First-principles data

When Al2Li2O5Zn (P2_1) is calculated with DFT-r2SCAN, the calculated lowest direct bandgap is 4.37 eV.
We ran DFT-HSE06 on LiInHPO3 (C2) and found that its calculated lowest direct bandgap is 3.53 eV.
When BN (F-43m) is calculated with DFT-HSE06, the calculated lowest direct bandgap is 10.65 eV and the mass density is 3.54 g cm⁻³. When it is measured, the density is 3.45 g/cm³ (zincblende, experimental, not X-ray). When BN (hexagonal (layered), P63/mmc) is measured, the smallest direct gap is 6.42 eV (film, 300 K, photocurrent excitation spectroscopy).
We ran DFT-HSE06 on GaGe2P (R3m) and found that its calculated lowest direct bandgap is 1.33 eV, its mass density is 4.71 g cm⁻³ and its formation energy with respect to competing phases is 50 meV/atom.
When GeO4W (P2/c) is calculated with DFT-HSE06, the calculated lowest direct bandgap is 3.14 eV.
We ran r²SCAN+rVV10 on B3LiN6Sr4 (Im-3m) and found that its calculated lowest direct bandgap is 3.47 eV.
We ran DFT-r2SCAN on TlAlF4 (I4/mcm) and found that its calculated lowest direct bandgap is 4.71 eV.
We ran DFT-HSE06 on As4Li2SiZn3 (I-42m) and found that its calculated lowest direct bandgap is 1.44 eV.
We ran DFT-HSE06 on Ag2GeMgSe4 (I-42m) and found that its calculated lowest direct bandgap is 1.16 eV.
When N2SeTh2 (P-3m1) is calculated with DFT-HSE06, the calculated lowest direct bandgap is 2.47 eV, the mass density is 9.44 g cm⁻³ and the formation energy with respect to competing phases is -312 meV/atom. When it is measured, the density is 9.43 g/cm³ (Ce2O2S type, X-ray density, X-ray diffraction).
When ordered Cs0.5Li0.5Br0.5Cl0.5 (P4/nmm) is calculated with r²SCAN+rVV10, the calculated lowest direct bandgap is 5.29 eV.
We ran DFT-HSE06 on Br6RbSb (C2/c) and found that its calculated lowest direct bandgap is 2.04 eV.
When Ge2O6Ti (P4_2/mnm) is calculated with DFT-HSE06, the calculated lowest direct bandgap is 3.27 eV.
When ordered Mg0.5Zn0.5O2H2 (P-3m1) is calculated with DFT-HSE06, the calculated lowest direct bandgap is 5.02 eV.
We ran DFT-HSE06 on LiBaInAs2 (Cmc21) and found that its calculated lowest direct bandgap is 0.95 eV and its mass density is 5.11 g cm⁻³.
We ran HSE06+D3 on SSe2Zr (P2_1/m) and found that its calculated lowest direct bandgap is 1.20 eV, its mass density is 5.42 g cm⁻³ and its formation energy with respect to competing phases is 39 meV/atom.
When LuAsOI (P-3m1) is calculated with DFT-HSE06, the calculated lowest direct bandgap is 1.44 eV.
We ran DFT-HSE06 on Cl4K3Tl (Pm-3m) and found that its calculated lowest direct bandgap is 4.03 eV.
When AlP2RbZn (P6_3mc) is calculated with DFT-r2SCAN, the calculated lowest direct bandgap is 1.50 eV.
We ran DFT-r2SCAN on MgP2W (P6_3/mmc) and found that its calculated lowest direct bandgap is 0.98 eV.
We ran DFT-r2SCAN on Na2BaUOS4 (Imm2) and found that its calculated lowest direct bandgap is 0.89 eV.
When AsK3Sb2Sn3 (Cmc2_1) is calculated with DFT-HSE06, the calculated lowest direct bandgap is 0.92 eV.
When MoO3 (P31c) is calculated with DFT-HSE06, the calculated lowest direct bandgap is 3.71 eV. As measured, MoO3 (orthorhombic alpha-MoO3, Pnma) has a smallest direct gap of 3.2 eV (nanostructure, diffuse reflectance spectroscopy).
We ran HSE06+D3 on BrScSe (Pmmn) and found that its calculated lowest direct bandgap is 2.30 eV, its mass density is 4.43 g cm⁻³ and its formation energy with respect to competing phases is 11 meV/atom.
We ran r²SCAN+rVV10 on Br2Cl5Cu (P2_1/m) and found that its calculated lowest direct bandgap is 0.41 eV.
When Li2LuO4Tl (I-4m2) is calculated with DFT-HSE06, the calculated lowest direct bandgap is 2.64 eV.
When BiF3 (Imm2) is calculated with vdW-DF-cx, the calculated lowest direct bandgap is 5.43 eV.
We ran DFT-HSE06 on HNbTe2 (R3m) and found that its calculated lowest direct bandgap is 2.06 eV and its calculated energy gap including spin-orbit interaction is 1.45 eV.
We ran DFT-HSE06 on HfTi2Se3S3 (R3) and found that its calculated lowest direct bandgap is 1.12 eV.
When AlAuTe2 (I-42d) is calculated with DFT-HSE06, the calculated lowest direct bandgap is 1.19 eV.
We ran DFT-HSE06 on Sn2SiSF6 (P1) and found that its calculated lowest direct bandgap is 3.59 eV.
We ran DFT-HSE06 on BO3Rh (R-3c) and found that its calculated lowest direct bandgap is 3.23 eV.